First-principles data

1. PbSe [Cmcm], -1.2% uniaxial strain along [100]: rev-vdW-DF2 lattice constant a 4.230 Å, lattice constant b 11.97 Å, lattice constant c 4.507 Å, density 8.324 g/cm³, mean distance to the nearest neighbour 2.851 Å, shortest distance from Pb to its first shell of neighbours 2.851 Å; vs experiment: unstrained PbSe (clausthalite, Fm-3m): density = 8.1 g/cm³ (288 K)
2. Ba6In2NF [Fm-3m], -2.4% [001] uniaxial strain: PET-MAD-S 1.6 (machine-learned potential) volume 34 Å³/atom
3. MgNi2AgGe2 [Pmn21], shear strain of +3.38% between the [100] and [010] directions: PET-OMAD-S (machine-learned potential) energy relative to the unstrained cell 0.481 meV/atom, shear stress 0.319 GPa
4. Ta7WC6Si2 [Cm], +0.8% [001] uniaxial strain: PBE calculated band gap 0.0 eV
5. WVS2Te2 [P3m1], keeping the WMoS2Te2 lattice: rVV10 mean distance to the nearest neighbour 2.528 Å, mean distance from the V site to its 6 nearest neighbours 2.557 Å
6. AgHgAsS3 [Cc]: r2SCAN volume 23 Å³/atom; vs experiment: volume = 21.86 Å³/atom (diffraction)
7. Ga3AlN3Sb [P3m1]: LDA energy of formation -0.7 eV/atom
8. Ru2PtNi [P4mm], (001) plane strained biaxially by -1.2%: MACE-MPA-0 (machine-learned potential) energy relative to the unstrained cell 4.916 meV/atom, mean in-plane stress, positive in tension -4.925 GPa
9. Ga2B2N3As [Pmm2]: PBE energy of formation -0.2 eV/atom
10. GaSbSe3 [Pnma]: r²SCAN0 calculated smallest direct gap 2.437 eV
11. RuCo2NiSi8 [P2/m], -2.4% biaxial strain in the (100) plane: WC density of states within about 0.4 eV of the Fermi level 0.357 states/eV per atom
12. GeSi13 [Cm]: Tersoff (force field) (remark: without LO-TO splitting) top optical phonon 533 cm-1
13. Sc2InHf2N5 [R-3m], at 3 GPa: PBE lattice constant a 3.218 Å, lattice constant c 43.01 Å, density 8.157 g/cm³, mean distance to the nearest neighbour 2.257 Å, shortest distance from Hf to its first shell of neighbours 2.098 Å, longest distance from Hf to its first shell of neighbours 2.335 Å
14. LaYAl2O6 [R32], +3.6% [11-20] uniaxial strain: r2SCAN lattice constant a 5.327 Å, lattice constant c 12.86 Å, density 5.824 g/cm³, mean distance to the nearest neighbour 1.989 Å, mean transverse strain -0.708 %
15. InGa2AlO6 [R3]: PBE (remark: without LO-TO splitting) top optical phonon 649 cm-1
16. beta-Zr [Im-3m], at 1.5 GPa: PBEsol density of states within about 0.2 eV of the Fermi level 1.780 states/eV per atom, mean Fermi velocity 4.057 10⁵ m/s
17. Si2N2O [Cmc21], -0.5% [001] uniaxial strain: HSE06@PBE calculated smallest direct gap 6.428 eV
18. In5Ga3O12 [P1], (001) plane strained biaxially by -1%: LDA calculated smallest direct gap 1.102 eV
19. ZrSiC2 [R3m], biaxially strained by +3.6% in the (0001) plane, cell otherwise fixed: PBEsol (remark: without LO-TO splitting) top optical phonon 717 cm-1
20. NaGeNO [Pca21]: PBE volume 14 Å³/atom
21. Cd4ZnHgTe6 [Pm], +2.25% axial strain along [010] at fixed cross-section: r²SCAN+D3(BJ) mean electron mass 0.07 m_e
22. Ca2Fe2OS2F2 [I4/mmm]: rSCAN density of states within about 0.2 eV of the Fermi level 0.273 states/eV per atom, spin polarisation near the Fermi level -51.03 %, largest spin moment on one atom 3.478 μB
23. CdAs2O6 [P-31m], +1% biaxial strain in the (0001) plane: PBEsol lowest optical phonon at the zone centre (negative if imaginary) 130.0 cm⁻¹, mean electronic relative permittivity 4.270, long-wavelength refractive index (mean over directions) 2.066, birefringence (extraordinary less ordinary index) -0.176
24. FeTi2S2Se2 [C2/m], at 10 GPa: RPBE density of states within about 0.2 eV of the Fermi level 0.465 states/eV per atom
25. W2SeS6O3 [Cmmm]: PET-OMat-S (machine-learned potential) lowest optical phonon at the zone centre (negative if imaginary) -424.6 cm⁻¹
26. In6Se7 [P21/m]: PET-OMAD-S (machine-learned potential) volume 25 Å³/atom; vs experiment: In6Se7 (P21): volume = 25.55 Å³/atom (diffraction)
27. ScIn2AlO6 [R3]: SevenNet-0 (machine-learned potential) bulk modulus 164 GPa
28. Ti4Pt3NiSi8 [Pm], +1% [001] uniaxial strain: r2SCAN calculated band gap 0.0 eV
29. hcp Ru [P63/mmc], (10-10) plane strained biaxially by +1.5%: PBE density of states within about 0.2 eV of the Fermi level 0.848 states/eV per atom, mean Fermi velocity 6.460 10⁵ m/s, mean in-plane stress, positive in tension 9.210 GPa
30. Ga6TeSe2S3, 2D slab, -1.6% uniaxial strain along the shortest lattice vector: PBEsol hole mass (harmonic mean over directions) 0.232 m_e, energy relative to the unstrained cell 1.807 meV/atom, uniaxial stress, positive in tension -1.121 N/m
31. In8P2As3Sb3 [P3m1]: PBE (remark: doubtful: the gap is so narrow that the bands may be crossed or inverted) calculated smallest direct gap 0.019 eV
32. GeHf3O8 [C2]: WC mean electron mass 0.81 m_e